Calculated properties

| crystal | space group | system | functional | remark | result | experimental value |
|---|---|---|---|---|---|---|
| NpPSe | P4/nmm | - | PET-OMat-S (machine-learned potential) | - | elastic constant C44 40.96 GPa; Poisson's ratio (Hill average) 0.262; longitudinal speed of sound in a polycrystal 3.726 km/s; transverse speed of sound in a polycrystal 2.115 km/s; elastic Debye temperature 254.3 K | - |
| HfTa₂WO₁₀ | P4 | 10 GPa | DFT-LDA | - | mean electron mass 1.86 m_e | - |
| Sc5IrIn4 | P4/mmm | -0.5% biaxial strain in the (001) plane | DFT (PBEsol) | - | density of states within about 0.2 eV of the Fermi level 0.862 states/eV per atom; energy relative to the unstrained cell 0.416 meV/atom; mean in-plane stress, positive in tension -0.343 GPa | - |
| NbSnPtTe₆ | R3 | (0001) in-plane biaxial strain of +2% | r2SCAN+SOC | - | density of states within about 0.2 eV of the Fermi level 0.411 states/eV per atom | - |
| Sn₂Zr₂O | P4/mmm | - | BEEF-vdW | doubtful: the cell is unstable against strain in DFT | elastic constant C11 115.5 GPa; elastic constant C12 161.6 GPa; elastic constant C13 51.53 GPa; elastic constant C33 105.0 GPa; elastic constant C44 -19.44 GPa | - |
| WTi₅ZrN₇ | R3m | - | DFT (PBEsol) | - | density 7.471 g/cm³; mean distance to the nearest neighbour 2.119 Å; lattice constant a 3.009 Å; lattice constant c 52.10 Å; mean distance from the W site to its 6 nearest neighbours 2.150 Å | - |
| Rh4P4Se3S | R3 | - | HSE06 hybrid DFT | - | lattice constant a 8.108 Å; lattice constant c 9.997 Å; density 7.042 g/cm³; mean distance to the nearest neighbour 2.280 Å | - |
| TaTiPt10 | Pmmm | - | DFT-LDA | - | density of states within about 0.4 eV of the Fermi level 0.749 states/eV per atom | - |
| Mo₄Ag | I4/m | - | DFT (PBEsol) | - | volume 15.6 Å³/atom | - |
| LaPtSn2Si | I4mm | - | HSE06 hybrid DFT | without LO-TO splitting | top optical phonon 380 cm-1 | - |
| Ba₄GeBr₁₀ | I4/m | - | r2SCAN meta-GGA | - | calculated band gap 3.35 eV | - |
| CaSn₂ | R-3m | - | r2SCAN meta-GGA | - | volume 31.6 Å³/atom | - |
| Li₂CdSiTe₄ | I-42m | ε_[001] = -1.5%, uniaxial | PBEsol+D3 | - | volume 29.0 Å³/atom | - |
| Pt5Au | Cmmm | - | r2SCAN meta-GGA | - | reflectance at 589 nm 75.48 %; refractive index at 589 nm 1.971; extinction coefficient at 589 nm 4.830; refractive index at 193 nm 1.558; extinction coefficient at 193 nm 1.251 | - |
| ordered LiBa₀.₅Sr₀.₂₅Ca₀.₂₅Bi | C2/m | - | SevenNet-0 (machine-learned potential) | - | energy of formation -0.85 eV/atom | - |
| K2MgGeS4 | I-42m | - | HSE06 hybrid DFT | - | mean electron mass 0.68 m_e | - |
| C₆N₆Te₃ | P2₁/m | - | HSE06+D3(BJ) | - | mean electron mass 0.79 m_e | - |
| Be₃N₂ | P6₃/mmc | (0001) in-plane biaxial strain of -1.5% | DD-r2SCANH | - | calculated smallest direct gap 7.110 eV | Be3N2 (Ia-3): band gap 3.8 eV (film, ellipsometry) |
| PtCu5Al4 | P3m1 | - | SevenNet-l3i5 (machine-learned potential) | - | lowest optical phonon at the zone centre (negative if imaginary) 34.95 cm⁻¹ | - |
| Ta₃V₂CN₄ | P3m1 | - | BEEF-vdW | - | density of states within about 0.2 eV of the Fermi level 0.374 states/eV per atom | - |
| Pd₃Se | Cmcm | - | HSE06 hybrid DFT | - | calculated band gap 0.00 eV | - |
| CdPb4S4Se | R3m | +2.25% uniaxial strain along [11-20], other dimensions held | HSE06 hybrid DFT | - | calculated band gap 1.08 eV | - |
| ordered RbTe₀.₇₅Se₀.₂₅ | Pm | (001) in-plane biaxial strain of -3% | r2SCAN meta-GGA | - | hole mass (harmonic mean over directions) 0.642 m_e; energy relative to the unstrained cell 6.891 meV/atom; mean in-plane stress, positive in tension -1.014 GPa | - |
| CP2OSe2 | P212121 | - | r2SCAN+D3(BJ) | doubtful: two programs disagree under rev-vdW-DF2 | lattice constant a 4.161 Å; lattice constant b 9.392 Å | - |